| Crystal | Space group | System | Functional | Remark | V/N [Å³ per atom] | observed |
|---|---|---|---|---|---|---|
| Fe | Fm-3m | - | DFT (PBEsol) | doubtful | 9.8 | Fe (Im-3m): volume = 11.73 Å³/atom (diffraction) |
| GaBP₂ | #156 | (0001)-plane biaxial strain: +3.6% | DFT (PBEsol) | - | 16.6 | - |